DFT results

| crystal | symmetry | system | theory | mean atomic volume [A^3/atom] | observed |
|---|---|---|---|---|---|
| r-BN | R3m | at 4.5 GPa | GFN1-xTB (tight binding) | 8 | BN (F-43m) at ambient pressure: volume = 5.91 Å³/atom (diffraction) |
| ZnYPO | R-3m, No. 166 | - | MACE-MPA-0 (machine-learned potential) | 17 | - |
| CdMg3Se4 | P-4m2, No. 115 | - | LDA | 26 | - |
| PbLiF3 | R3m, No. 160 | - | GGA-PBEsol | 12 | - |
| 2H-niobium(IV) sulfide | - | under biaxial strain of -1.2% in the (0001) plane | rVV10 | 19 | - |
| GaAl3CdZnO8 | P-1, No. 2 | - | GGA-PBEsol | 10 | - |
| AlGaScN3 | Imm2, No. 44 | - | LDA | 9 | - |
| carbon ditelluride (CTe2) | Pa-3, No. 205 | - | rVV10 | 35 | - |
| Al2CuRh | P63mc, No. 186 | - | HSE12s | 14 | - |
| CdCuLu | P63/mmc, No. 194 | - | GGA-PBEsol | 19 | - |
| 1T-HfSe2 | P-3m1 | -0.5% uniaxial strain along [0001] | SCAN+rVV10 | 25 | - |
| VTiGe | P4/nmm, No. 129 | - | r2SCAN+rVV10 | 15 | - |
| YAcNa2S4 | P2/m, No. 10 | 3 GPa | PET-MAD-S 1.6 (machine-learned potential) | 23 | - |
| Zn2SeS | P-4m2 | 3 + 3 superlattice | PET-OMat-S (machine-learned potential) | 22 | - |
| silicon monophosphide (SiP) | R-3m, No. 166 | 3 GPa | PBEsol+D3(BJ) | 18 | SiP (Cmc21) at ambient pressure: volume = 20.64 Å³/atom (293 K, diffraction) |
| In5ZnHf2Li4 | I4/mmm, No. 139 | - | r2SCAN+SOC | 19 | - |